Calculated properties

r²SCAN predicts that Nb9Fe2Ru [C2/m] has a DOS within ~0.4 eV of E_F of 0.684 states/eV per atom. LAK predicts that TiNiPd2 [F222, no. 22] has a DOS within ~0.4 eV of E_F of 0.678 states/eV per atom. As measured, Ti (P63/mmc) has a plasma energy of 2.52 eV (Drude fit by eye to infrared optical constants). PBEsol gives alpha-Ti a DOS within ~0.4 eV of E_F of 1.294 states/eV per atom, a direction-averaged ω_p of 3.927 eV, an ab-plane unscreened plasma frequency of 3.898 eV, a bare c-axis plasma frequency ω_p,c of 3.983 eV, an orientation-averaged ρλ product of 11.42 10⁻¹⁶ Ω m² and a bulk resistivity × MFP, basal plane of 12.39 10⁻¹⁶ Ω m². r²SCAN+rVV10 predicts that Fe4CoNiB4 [C2/m, no. 12] has a DOS within ~0.4 eV of E_F of 0.580 states/eV per atom, a near-E_F spin polarization of -41.57 % and a highest spin moment of any atom of 2.388 Bohr magnetons. TM gives TaNiCo2Cu2 [Imm2] a DOS within ~0.4 eV of E_F of 0.836 states/eV per atom, a near-E_F spin polarization of -27.18 % and a highest spin moment of any atom of 0.965 Bohr magnetons. r²SCAN predicts that Sc2Zr2FeRuCo2 [I4mm] has a DOS within ~0.4 eV of E_F of 0.434 states/eV per atom, a max. Γ phonon freq. (computed cell) of 307.9 cm^-1 and a formation energy referenced to the P4mm phases of ScZrRuCo and ScZrFeCo of 6.560 meV/atom. LDA predicts that ScGa [P21/m, no. 11] has a DOS within ~0.4 eV of E_F of 0.820 states/eV per atom. SG4 predicts that La4Pt4MgCd [C2/m] has a DOS within ~0.4 eV of E_F of 0.659 states/eV per atom and a formation energy referenced to the Immm phases of La2Pt2Mg and La2Pt2Cd of -3.499 meV/atom. PBEsol gives ordered SrScIn0.75Ga0.25 [I4mm, no. 107] a DOS within ~0.4 eV of E_F of 0.777 states/eV per atom, an arithmetic mean of the Voigt and Reuss shear moduli of 18.41 GPa, an E_Hill of 47.28 GPa, a max. Γ phonon freq. (computed cell) of 223.5 cm^-1, a formation energy referenced to the P4/nmm phases of SrScIn and SrScGa of 4.015 meV/atom and a polycrystalline Poisson's ratio ν (Hill average) of 0.284. PBEsol predicts that Ag3Sn [Pm-3m, no. 221] has a DOS within ~0.4 eV of E_F of 0.325 states/eV per atom and a max. Γ phonon freq. (computed cell) of 158.4 cm^-1. PBEsol predicts that ScPdAu [I4mm] has a DOS within ~0.4 eV of E_F of 0.525 states/eV per atom and a max. Γ phonon freq. (computed cell) of 243.0 cm^-1. r²SCAN predicts that InGa6N4Sb3 [Cm, no. 8] has a DOS within ~0.4 eV of E_F of 0.220 states/eV per atom. PBEsol predicts that Y4MnFeZn2C2 [I4/mmm] has a DOS within ~0.4 eV of E_F of 0.621 states/eV per atom, a near-E_F spin polarization of -16.25 %, an arithmetic mean of the Voigt and Reuss shear moduli of 65.14 GPa, an E_Hill of 161.1 GPa, a max. Γ phonon freq. (computed cell) of 801.0 cm^-1 and a highest spin moment of any atom of 0.788 Bohr magnetons. PBEsol predicts that YTi3B8 [P6/mmm, no. 191] has a DOS within ~0.4 eV of E_F of 0.183 states/eV per atom, an arithmetic mean of the Voigt and Reuss shear moduli of 232.0 GPa, an E_Hill of 523.2 GPa, a c11 of 589.4 GPa, a c12 of 53.14 GPa and a c13 of 106.5 GPa. r²SCAN gives SrScIn [P4/nmm] a DOS within ~0.4 eV of E_F of 0.625 states/eV per atom. WC predicts that Ti6HfNb2In3 [Cmmm, no. 65] ((001)-plane biaxial strain: +2.4%) has a DOS within ~0.4 eV of E_F of 1.259 states/eV per atom. LDA (VWN) gives TaN [Cmcm] a DOS within ~0.4 eV of E_F of 0.260 states/eV per atom. HSE06 gives CoS [F-43m, no. 216] a DOS within ~0.4 eV of E_F of 0.839 states/eV per atom and a max. Γ phonon freq. (computed cell) of 426.0 cm^-1. r²SCAN-L predicts that CoPtNi2N [P4/mmm, no. 123] (remark: not the ground state) has a DOS within ~0.4 eV of E_F of 1.327 states/eV per atom, a near-E_F spin polarization of -1.56 % and a highest spin moment of any atom of 1.431 Bohr magnetons. vdW-DF-cx predicts that ordered Ta0.5Nb0.5PtPd4 [C2/m, no. 12] (+4.5% axial strain in the [100] direction) has a DOS within ~0.4 eV of E_F of 0.628 states/eV per atom. LDA gives HfZr2Se3Te3 [P31m, no. 157] a DOS within ~0.4 eV of E_F of 0.300 states/eV per atom, a formation energy referenced to the P3m1 phases of ZrSeTe and HfSeTe of -0.110 meV/atom and a max. Γ phonon freq. (computed cell) of 235.4 cm^-1. LAK gives Cr2W [Fmmm, no. 69] a DOS within ~0.4 eV of E_F of 0.562 states/eV per atom. r²SCAN predicts that AgTlTe2 [C2/m, no. 12] has a DOS within ~0.4 eV of E_F of 0.635 states/eV per atom and a max. Γ phonon freq. (computed cell) of 116.9 cm^-1. r²SCAN+SOC gives Ti3Sn2S5Se5 [P3m1] (at 2 GPa) a DOS within ~0.4 eV of E_F of 0.231 states/eV per atom.